Al1 Ga7 Se6 Te2 (space group P3m1), at 6 GPa by DFT-r2SCAN => calculated band gap 0.70 eV
C₃H₅ClN₂Se (space group P2₁/c) by HSE06+D3 => calculated band gap 5.16 eV
As2 Cd1 Fr2 Zn1 (space group P-6m2), +1.5% biaxial strain in the (0001) plane, other dimensions held by SG4 => calculated band gap 0.00 eV
Hf1 La1 O6 P1 (space group P312) by DFT-r2SCAN => calculated band gap 3.90 eV
Sb2As2Te3 (space group Pm), at 6 GPa by r²SCAN+rVV10 => calculated band gap 0.00 eV
Nb2 Se3 (space group P2₁/m), +1.2% biaxial strain in the (100) plane by DFT-PBEsol => calculated band gap 0.00 eV; vs experimental value: unstrained Nb2 Se3 (P21/m): band gap 0 eV (a metal, no gap)
Cu4I3Cl (space group P-43m), -1.5% biaxial strain in the (001) plane, other dimensions held by DFT-PBEsol => calculated band gap 0.94 eV
C2 Nb1 (space group P6/mmm) by PBEsol+DMFT => calculated band gap 0.00 eV
Al4PAsSb2 (space group Cm), +3% uniaxial strain along [001], other dimensions held by GW (G₀W₀@r²SCAN) => calculated band gap 1.58 eV
Au1 Cu1 Sb2 Sr4 (space group P4/mmm) by mBJ => calculated band gap 0.28 eV
kyanite (Al2SiO5) (space group P-1), -0.8% uniaxial strain along [100] by r²SCAN+D4 => calculated band gap 6.69 eV; vs experimental value: unstrained Al2SiO5 (kyanite, P-1): band gap 9.4 eV (300 K, normal-incidence specular reflectance)
Au4 In1 (space group I4/m) by DFT-HSE06 => calculated band gap 0.00 eV